DFT results

We ran DFT-r2SCAN on triclinic Ti2Zn3Si (P-1, No. 2) (remark: the magnetic order is undecided) and found that its largest atomic magnetic moment is 1.09 μ_B, its magnetization is 0.17 T, its abs((N_↑ − N_↓)/(N_↑ + N_↓)) at EF is 8 % and its energy gain of the FM state over the most stable alternative spin configuration is 0.0 meV per magnetic atom.

We ran r2SCAN+U on tetragonal NiGe2O6 (P42/mnm, No. 136) and found that its total magnetic moment per atom is 0.0 μB/atom.

When monoclinic LiSiBO4 (Pc, No. 7) is calculated with evGW0, the calculated band gap Eg is 10.6 eV.

We ran DFT-r2SCAN on the (10-10) face of gamma-molybdenum monocarbide and found that its surface energy per unit area is 3.1 J m⁻².

When the (011) face of orthorhombic LiBa3RuNb4O15 (Pmc21, No. 26) is calculated with DFT-r2SCAN, the surface energy per unit area is 1.0 J m⁻².

When tetragonal HgCd2BeTe4 (I-42m, No. 121) is calculated with r2SCAN+rVV10, the calculated smallest direct gap is 1.13 eV.

When ilmenite-type zinc metagermanate is calculated with DFT-r2SCAN, the volumetric mass density is 6.24 g/cm3, the signed distance to the hull of all other phases (positive above) is 16 meV atom⁻¹ and the E_coh is 4.50 eV/atom.

We ran r2SCAN+U on triclinic Zn2Ni2O5 (P-1, No. 2) and found that its ΔEf is -1.3 eV/atom.

We ran DFT-r2SCAN on hexagonal Y2Al (P63/mmc, No. 194) (remark: the magnetic order is undecided) and found that its total magnetic moment per atom is 0.2 μB/atom.

When monoclinic Be4Co3Al5O16 (Pm, No. 6) is calculated with r2SCAN+U, the modulus of elasticity in shear is 165 GPa and the Young modulus is 403 GPa.

When tetragonal Li3Te2 (P4/nmm, No. 129) is calculated with DFT-r2SCAN, the total magnetic moment per atom is 0.0 μB/atom.

We ran r2SCAN+U on triclinic NbV2O6 (P-1, No. 2) (remark: the magnetic order is undecided) and found that its largest atomic magnetic moment is 1.44 μ_B, its magnetization is 0.31 T and its energy gain of the FM state over the most stable alternative spin configuration is 0.0 meV per magnetic atom.

When the (100) surface of Mn2FeRu (I4/mmm) is calculated with DFT-r2SCAN, the work function φ is 4.2 eV.

We ran r2SCAN+rVV10 on Y2NiSnSe6 (P-31m) and found that its volumetric mass density is 4.75 g/cm3, its signed distance to the hull of all other phases (positive above) is 213 meV atom⁻¹, its E_coh is 4.42 eV/atom and its Fermi-level density of states is 0.10 per eV per atom.

When rhombohedral BaLaMnFeO6 (R3, No. 146) is calculated with r2SCAN+U, the ΔEf is -2.7 eV/atom.

We ran DFT-r2SCAN on tetragonal Th2SbN (P4/nmm, No. 129) and found that its volumetric mass density is 10.03 g/cm3, its signed distance to the hull of all other phases (positive above) is 73 meV atom⁻¹, its E_coh is 6.16 eV/atom and its Fermi-level density of states is 0.51 per eV per atom.

We ran r2SCAN+rVV10 on tetragonal Ge3SiTe5 (I4/mcm, No. 140) and found that its atomic volume is 26 Å³/atom.

We ran DFT-r2SCAN on rhombohedral Fe3Co3Rh2 (R-3m, No. 166) and found that its ΔEf is -0.1 eV/atom.

Experimentally, CuFeO2 (R-3m) has an optical gap of 1.47 eV (at an unstated temperature). When tetragonal cuprous ferrite (CuFeO2) (P42/mmc, No. 131) is calculated with DFT-HSE06, the calculated band gap Eg is 2.5 eV.

When tetragonal barium thioaluminate (BaAl2S4) (I422, No. 97) is calculated with DFT-r2SCAN, the compression modulus is 36 GPa.

When beta-Mn-type Mo3Al2C is calculated with DFT-r2SCAN, the atomic volume is 13 Å³/atom.

We ran r2SCAN+rVV10 on trigonal ordered In0.5Ga1.5Se3 (P32, No. 145) and found that its volumetric mass density is 5.15 g/cm3, its signed distance to the hull of all other phases (positive above) is 11 meV atom⁻¹ and its E_coh is 3.48 eV/atom.

When tetragonal NiZrSe5 (I4/mmm, No. 139) is calculated with r2SCAN+rVV10, the atomic volume is 21 Å³/atom.

We ran DFT-r2SCAN on orthorhombic SrRh2Ge4 (Pnma, No. 62) and found that its total magnetic moment per atom is 0.0 μB/atom.

When orthorhombic PbIn2S4 (Pnma, No. 62) is calculated with DFT-r2SCAN, the ΔEf is -0.7 eV/atom.

We ran DFT-r2SCAN on orthorhombic In2Ta2O5 (Cmcm, No. 63) and found that its volumetric mass density is 6.83 g/cm3, its signed distance to the hull of all other phases (positive above) is 117 meV atom⁻¹, its E_coh is 6.17 eV/atom and its Fermi-level density of states is 0.14 per eV per atom.

When monoclinic Y2VTe5 (C2/m, No. 12) is calculated with r2SCAN+rVV10, the volumetric mass density is 5.69 g/cm3, the signed distance to the hull of all other phases (positive above) is 81 meV atom⁻¹ and the E_coh is 4.44 eV/atom.

We ran r2SCAN+rVV10 on rhombohedral Mn3Se2S (R-3m, No. 166) and found that its ΔEf is -1.0 eV/atom.

We ran DFT-r2SCAN on tetragonal CuHg2AlS4 (I-4, No. 82) and found that its total magnetic moment per atom is 0.0 μB/atom.

We ran r2SCAN+DMFT on the frontier bands at 600 K on trigonal Na3Nb2Se6 (P-31m, No. 162) (bands: r2scan, kelvin: 600) and found that its instantaneous local magnetic moment along one axis from DMFT on the frontier bands is 0.71 μ_B.

When monoclinic Mn3Fe9O16 (P21/m, No. 11) is calculated with r2SCAN+U, the volumetric mass density is 4.98 g/cm3 and the signed distance to the hull of all other phases (positive above) is 2 meV atom⁻¹.

When Ca2CuGe2As (R3m) is calculated with DFT-r2SCAN, the total magnetic moment per atom is 0.0 μB/atom.